Simulation summary

Task: estimate the HSE06@PBE result for a sheet of Sn4TeS3Se4 (P3m1) (1 layer).
Answer: computed minimum direct energy gap 1.379 eV

Task: estimate the GGA-PBEsol result for a Va_Te^0 center (site 1 of 3) in Ge5S2Te3 (Cm, no. 8) (30-atom supercell).
Answer: average outward breathing displacement of the defect's nearest neighbours -0.303 Å and maximum atomic displacement in the host lattice 0.911 Å

Task: estimate the rev-vdW-DF2 result for the (001) surface plane of Al2Ga (Immm, no. 71) (17.4 Å thin film) (remark: doubtful: it includes the strain energy of another functional's geometry).
Answer: surface formation energy 1.05 J m-2

Q: What does PBE+D3 give for an atomically thin sheet of alpha-silver difluoride (2L)?
A: The computed VBM–CBM gap is 0.00 eV.
In experiments on bulk AgF2 (alpha-AgF2, Pbca), the band gap is 2.2 eV (ceramic, spectroscopic ellipsometry).

Q: What does GGA-PBE give for Au2Cu5Pd (P4/mmm, no. 123)?
A: The unit cell dimension a is 3.918 Å and the unit-cell edge length c is 7.269 Å.

Task: estimate the PET-OMat-S (machine-learned potential) result for Cd2N4WZn (Pc, no. 7).
Answer: speed of sound (shear waves, polycrystal) 2.380 km/s and Debye temperature from elastic wave velocities 325.0 K

Q: What does MACE-MPA-0 (machine-learned potential) give for a Va_Al^0 center in AlBSb2 (R3m, no. 160) (28-atom supercell, referenced to the pure elements)?
A: The defect formation enthalpy ΔH_f is 0.26 eV.

Task: estimate the GGA-PBE result for a Va_Sr^0 center in tausonite (strontium titanium oxide) (40-atom supercell).
Answer: total spin moment per cell 0.029 Bohr magnetons and max. atomic spin moment m_s 0.001 Bohr magnetons

Task: estimate the LDA result for the (010) surface plane of FeNiPd (Imm2, no. 44) (8.8 Å thin film).
Answer: N(E) within ~0.2 eV of E_F 1.091 states/eV per atom, spin polarisation near the Fermi level -67.58 % and max. atomic spin moment m_s 2.977 Bohr magnetons

Q: What does HSE give for the (10-10) surface plane of lead sulphide (P63mc, no. 186) (10.7 Å thin film)?
A: The E_vac − E_VBM is 5.30 eV.
In the lab, PbS (Fm-3m) shows an ionisation energy of 5 eV (photoemission threshold).

Q: What does PET-MAD-S 1.6 (machine-learned potential) give for C6Ta5V (C2/m, no. 12)?
A: The enthalpy of formation is -0.71 eV/atom.

Q: What does GGA-PBEsol give for ilmenite-type sodium bismuthate(V)?
A: The volume is 14.5 Å³/atom.
Experimentally, it has a volume of 14.30 Å³/atom (diffraction).

Task: estimate the GGA-PBE result for the (101) surface plane of Si3TiV4 (I4/mcm, no. 140) (10.6 Å thin film).
Answer: E_vac − E_F 4.18 eV

Q: What does HSE06@PBE give for CdZnS2 (P-4m2)?
A: The computed VBM–CBM gap is 2.51 eV.

Q: What does PW91 give for the (100) surface plane of CoGe2RuV2 (Pmn21, no. 31) (9.4 Å thin film)?
A: The N(E) within ~0.2 eV of E_F is 1.050 states/eV per atom.

Q: What does GGA-PBEsol give for AlInN8Sc6 (Pmm2, no. 25)?
A: The enthalpy of formation is -1.66 eV/atom.

Task: estimate the PBE+U result for CdLi2Mn3O8 (R-3m, no. 166).
Answer: max. atomic spin moment m_s 3.151 Bohr magnetons

Task: estimate the GGA-PBEsol result for a Va_Ag^0 center in AgAl2Co (P4/mmm, no. 123) (32-atom supercell, referenced to the pure elements).
Answer: defect formation enthalpy ΔH_f 0.60 eV

Task: estimate the GGA-PBE result for ruthenium metal (Fm-3m, no. 225).
Answer: unit cell dimension a 3.810 Å, crystal density 12.14 g/cm3, mean nearest-neighbour distance 2.694 Å and smallest interatomic separation 2.694 Å
When Ru (hexagonal, P63/mmc) is measured, the density is 12.3 g/cm³ (298 K).

Task: estimate the GGA-PBEsol result for the (010) surface of Ga2Al3P4As (Cm) (5.8 Å film).
Answer: E_vac − E_VBM 5.52 eV

Q: What does GGA-PBEsol give for Au2Cu2Pb2Zr3 (Amm2, no. 38)?
A: The crystal density is 11.72 g/cm3, the mean nearest-neighbour distance is 2.636 Å, the unit cell dimension a is 4.165 Å, the lattice parameter b is 12.04 Å, the unit-cell edge length c is 6.827 Å and the average distance from Cu to its 6 nearest neighbors is 2.608 Å.

Task: estimate the PW91 result for the (110) surface plane of AlNbRu2 (P4/mmm, no. 123) (4.4 Å thin film) (remark: doubtful: it includes the strain energy of another functional's geometry).
Answer: surface formation energy 2.22 J m-2

Task: estimate the GGA-PBEsol result for the (11-20) surface of BGaAlSb3 (P3m1) (6.2 Å film).
Answer: N(E) within ~0.2 eV of E_F 0.192 states/eV per atom

Task: estimate the GGA-PBE result for the (100) surface plane of Al4CuRu (P4/nmm, no. 129) (8.3 Å thin film).
Answer: surface formation energy 1.25 J m-2

Q: What does rVV10 give for Hf3S9SeZr2 (Cm, no. 8)?
A: The enthalpy of formation is -1.66 eV/atom.

Task: estimate the r²SCAN result for a Sr_Ba center in BaPtSi3 (I4mm, no. 107) (substitution level 1/5).
Answer: unit cell dimension a 4.411 Å, unit-cell edge length c 10.01 Å, average distance from the dopant site to its 17 nearest neighbors 3.341 Å and relative change in volume per atom -1.236 %

Q: What does GGA-PBE give for the (100) surface plane of t-hafnium dioxide (10.8 Å thin film)?
A: The E_vac − E_CBM is 2.01 eV.
Experimentally, HfO2 (phase not stated) has an electron affinity of 2.5 eV.

Task: estimate the SevenNet-l3i5 (machine-learned potential) result for a neutral O vacancy (next to 4 Mg and 2 Zn) in MgZnO2 (P4/mmm) (32-atom cell, from the pure elements).
Answer: defect formation enthalpy ΔH_f 5.64 eV

Q: What does r²SCAN give for an atomically thin sheet of hafnium ditelluride (P-3m1, no. 164) (2L)?
A: The E_vac − E_F is 4.85 eV.

Q: What does GGA-PBEsol give for SrGaGe (P-6m2)?
A: The volume is 24.1 Å³/atom.

Task: estimate the r²SCAN result for a P_In^0 center (site 2 of 3) in As6In7P (R3, no. 146) (28-atom supercell).
Answer: average outward breathing displacement of the defect's nearest neighbours -0.097 Å and maximum atomic displacement in the host lattice 0.110 Å

Task: estimate the GGA-PBE result for Cu6BrF2I3 (P31m) (remark: doubtful: it includes the strain energy of another functional's geometry).
Answer: enthalpy of formation -0.35 eV/atom